Computed values

Compound  Space group  System  Functional  Computed bandgap [eV]  lab value
Ga2Al2N3P  Cmm2  +1.5% biaxial strain in the (001) plane, other dimensions held  MS0  0.41  -
In1 Pd2 Sn1  P4/mmm  on the lattice of Pd2InAl  WC  0.00  -
Ca2 Ge1 Se4 Sn1  P2/m  -  B3LYP  2.04  -
Cd1 In2 Te4  I-42m  -  hybrid DFT (HSE06)  1.33  Cd1 In2 Te4 (I-4): band gap = 1.15 eV (293 K, indirect, unpolarized, optical absorption)
ZrMoC2  R3m  -  HSE12s  0.00  -
Te4 V2 Zn1  C2/m  -  PBEsol+SOC  0.00  -
Hf1 N4 Ti2 Zr1  P3m1  -  hybrid DFT (HSE06)  0.00  -
Au1 Sn3 Sr1  I4mm  -  DFT (LDA)  0.00  -
Au4 Ba1 Pt1  Cmmm  at 2 GPa  DFT-PBEsol  0.00  -
K1 Sb1 Sr1  F-43m  -  DFT-PBEsol  1.30  -
N2 V3  R-3c  -  rSCAN  0.00  -
Ag2 Ga1 In1 Se1 Te3  P1  at 2 GPa  DFT (r2SCAN)  0.73  -
Ag2ScAlO4  P-6m2  2 + 2 superlattice  DFT (r2SCAN)  2.01  -
Hg5 Se1 Te4  Imm2  -  r2SCAN0  0.37  -
Cr1 Ir1 Ni1 Pt1  Pmmm  -  HISS  0.00  -
RhPdO2  R-3m  -1% uniaxial strain along [11-20]  hybrid DFT (HSE06)  0.00  unstrained RhPdO2 (R-3m): band gap = 0 eV (metallic, no gap)